{"formula": "PdHg2Zn", "sg": "Pmm2", "case": "(001)-plane biaxial strain: -3%", "xc": "optB88-vdW", "remark": "doubtful", "strain energy [meV/atom]": 8.972}
{"formula": "LiMg2Pt", "sg": "Fm-3m", "case": "(001)-plane biaxial strain: +1%", "xc": "PET-OMAD-S (machine-learned potential)", "remark": "without LO-TO splitting", "highest Γ-point phonon frequency [cm-1]": 356}
{"formula": "MnCdTe2", "sg": "P-3m1", "xc": "GGA-PBE", "ρ_calc [g/cm³]": 6.595, "mean NN distance [Å]": 2.948, "unit cell dimension a [Å]": 4.223, "unit-cell parameter c [Å]": 6.890, "Cd-site bond length averaged over the 8 nearest neighbours [Å]": 3.160}
{"formula": "NbMo3C2N2", "sg": "Pm", "case": "(010)-plane biaxial strain: -2.4%", "xc": "optB88-vdW", "average DOS within approximately ±0.2 eV of the Fermi level [states/eV per atom]": 0.304}
{"formula": "Pb2SSe", "sg": "P2/m", "case": "-1% biaxial strain in the (010) plane", "xc": "GGA-PBEsol", "min. optical phonon freq. at Γ (imag. as negative) [cm-1]": 31.89}
{"formula": "MgZnO2", "sg": "R-3m", "case": "-2.4% biaxial strain in the (0001) plane, other dimensions held", "xc": "revPBE", "strain energy [meV/atom]": 14.33, "average in-plane normal stress (+ tensile, − compressive) [GPa]": -9.910}
{"formula": "Pt3IrSi4", "sg": "Cm", "case": "uniaxial strain ∥ [001]: -1.5%", "xc": "vdW-DF2", "calculated band-gap energy [eV]": 0.00}
{"formula": "Pb6SnS7", "sg": "R-3", "case": "uniaxial strain ∥ [11-20]: -2%", "xc": "GGA-PBE", "strain energy [meV/atom]": 2.143, "axial stress under uniaxial loading (tensile positive) [GPa]": -1.239}
{"formula": "Sr2BiTaO6", "sg": "Pmm2", "xc": "r²SCAN+rVV10", "enthalpy of formation [eV/atom]": -2.66}
{"formula": "niobium diselenide", "case": "two-dimensional crystal", "xc": "GGA-PBE", "min. optical phonon freq. at Γ (imag. as negative) [cm-1]": 140.3}
{"formula": "PbFe2HfO6", "sg": "P4/mmm", "case": "pressure: 6 GPa", "xc": "GGA-PBEsol", "average DOS within approximately ±0.2 eV of the Fermi level [states/eV per atom]": 0.535, "spin polarization around the Fermi energy [%]": -58.79}
{"formula": "V2GeO2", "case": "sheet", "xc": "BLYP", "magnetic moment [Bohr magnetons per atom]": 0.67}
{"formula": "ZnSnO2", "sg": "P4mm", "xc": "LDA", "hole eff. mass (directional harmonic avg.) [m0]": 0.809}
{"formula": "TaSbO5", "sg": "I4mm", "xc": "HSEsol", "calculated Eg^dir [eV]": 3.574}
{"formula": "alpha-cristobalite SiO2", "sg": "P41212", "case": "+2.4% biaxial strain in the (001) plane", "xc": "r²SCAN", "calculated Eg^dir [eV]": 6.085, "measured": "unstrained SiO2 (P42/mnm): optical gap 8.75 eV (single crystal, 290 K, optical absorption threshold)"}
{"formula": "Cs2LiCoF6", "sg": "R-3m", "case": "(0001)-plane biaxial strain: +2%", "xc": "GGA-PBEsol", "largest local spin magnetic moment μ_spin [μB]": 2.982, "strain energy [meV/atom]": 2.323, "average in-plane normal stress (+ tensile, − compressive) [GPa]": 1.363}
{"formula": "Li2NbAsO6", "sg": "R-3", "xc": "WC", "calculated band-gap energy [eV]": 2.36}
{"formula": "GeSi3O8", "sg": "Immm", "xc": "optB88-vdW", "electron band mass [m0]": 0.42}
{"formula": "NbMoTe4", "sg": "P-6m2", "case": "uniaxial strain ∥ [11-20]: -4.5%", "xc": "rVV10", "average DOS within approximately ±0.2 eV of the Fermi level [states/eV per atom]": 0.580, "strain energy [meV/atom]": 14.64, "axial stress under uniaxial loading (tensile positive) [GPa]": -3.514}
{"formula": "InScNP", "sg": "P3m1", "case": "(0001)-plane biaxial strain: +1.5%", "xc": "GGA-PBE", "strain perpendicular to the (0001) plane [%]": -1.249}
{"formula": "LaYH6O6", "sg": "P-6", "case": "lattice parameters set to YInH6O6 values", "xc": "GGA-PBE", "calculated Eg^dir [eV]": 4.099}
{"formula": "K3NaS2O8", "sg": "P-3m1", "case": "at 2.5 GPa", "xc": "GGA-PBE", "calculated band-gap energy [eV]": 6.01}
{"formula": "tetragonal indium monotelluride", "sg": "I4/mcm", "xc": "LDA", "cell volume per atom [Å^3/atom]": 29.6, "measured": "InTe (Fm-3m): volume 29.22 Å³/atom (diffraction)"}
{"formula": "In5AlN6", "sg": "Cm", "case": "pressure: 7.5 GPa", "xc": "GGA-PBEsol", "cell volume per atom [Å^3/atom]": 13.9}
{"formula": "AgAl5Se8", "sg": "F-43m", "case": "-3% biaxial strain in the (001) plane", "xc": "GGA-PBE", "ρ_calc [g/cm³]": 4.300, "mean NN distance [Å]": 2.476, "minimum first-shell coordination distance d_min of Se [Å]": 2.449, "largest Se–ligand distance in the first coordination shell [Å]": 3.458, "strain perpendicular to the (001) plane [%]": 14.13}
{"formula": "ordered Ta0.25Nb0.75S2", "sg": "P2/m", "xc": "PBE+D3(BJ)", "average DOS within approximately ±0.4 eV of the Fermi level [states/eV per atom]": 0.477}
{"formula": "TiSTe", "case": "two-dimensional crystal", "xc": "GGA-PBEsol", "unit cell dimension a [Å]": 3.520, "mean NN distance [Å]": 2.510, "vertical distance between the top and bottom atoms [Å]": 3.124, "minimum first-shell coordination distance d_min of Te [Å]": 2.778, "largest Te–ligand distance in the first coordination shell [Å]": 2.778}
{"formula": "AgInOSe", "sg": "P3m1", "xc": "PBE+D3(BJ)", "remark": "doubtful: it includes the strain energy of another functional's geometry", "enthalpy of formation [eV/atom]": -0.44}
{"formula": "Cu2SSe", "sg": "P3m1", "xc": "GGA-PBEsol", "unit cell dimension a [Å]": 3.825, "unit-cell parameter c [Å]": 16.80, "ρ_calc [g/cm³]": 5.572, "mean NN distance [Å]": 2.265}
{"formula": "CoMn", "sg": "R-3m", "case": "applied [11-20]–[0001] shear of +2.4%", "xc": "LDA (VWN)", "remark": "doubtful", "magnetic moment [Bohr magnetons per atom]": 0.00}
{"formula": "MnFe2Ni9", "sg": "P4/mmm", "case": "(001)-plane biaxial strain: +1%", "xc": "WC", "average DOS within approximately ±0.4 eV of the Fermi level [states/eV per atom]": 0.789, "spin polarization around the Fermi energy [%]": -36.29, "largest local spin magnetic moment μ_spin [μB]": 3.307}
{"formula": "tungsten", "sg": "Fm-3m", "xc": "GGA-PBEsol", "cell volume per atom [Å^3/atom]": 16.0, "measured": "W (Im-3m): volume 15.85 Å³/atom (298 K, diffraction)"}